InSb2Se4Br (C2/m): theory against experiment

Band gap
- expt.: 1.35 eV (UV-vis diffuse reflectance)
- calculated, PBE: 1.07 eV
- calculated, G₀W₀@HSE06, on the r²SCAN+rVV10 structure: 1.84 eV
- calculated, HSE06: 1.60 eV
- calculated, PBE0: 2.28 eV
- calculated, r²SCAN with spin-orbit coupling, on the r²SCAN+rVV10 structure: 1.23 eV
- calculated, revPBE+D3: 0.96 eV
- calculated, r²SCAN, corrected for spin-orbit coupling: 1.27 eV
- calculated, PBEsol: 0.92 eV
- calculated, LDA: 0.87 eV
- calculated, PBEsol with ACBN0's U's, on the r²SCAN+rVV10 structure: 1.27 eV
- calculated, AM05: 1.03 eV
- calculated, r2SCAN: 1.32 eV
- calculated, HSE06, on the r²SCAN+rVV10 structure: 1.60 eV
- calculated, G₀W₀@r²SCAN, plus r²SCAN's shift by spin-orbit coupling, on the r²SCAN+rVV10 structure: 1.64 eV

Volume
- expt.: 27.35 Å³/atom (293 K, diffraction)
- calculated, PBEsol: 26.92 Å³/atom
- calculated, MACE-MPA-0+D3(BJ) (machine-learned potential): 27.5 Å³/atom
- calculated, HSEsol: 27.12 Å³/atom
- calculated, PBE: 29.64 Å³/atom
- calculated, LDA: 25.92 Å³/atom
- calculated, HSE06: 28.48 Å³/atom
- calculated, PBE0: 29.04 Å³/atom
- calculated, PBE+D3(BJ): 26.97 Å³/atom
- calculated, r2SCAN: 28.79 Å³/atom
- calculated, r²SCAN+D3: 27.71 Å³/atom
- calculated, rev-vdW-DF2: 27.74 Å³/atom
- calculated, AM05: 27.94 Å³/atom
- calculated, optB86b-vdW: 27.63 Å³/atom
- calculated, MS2: 27.97 Å³/atom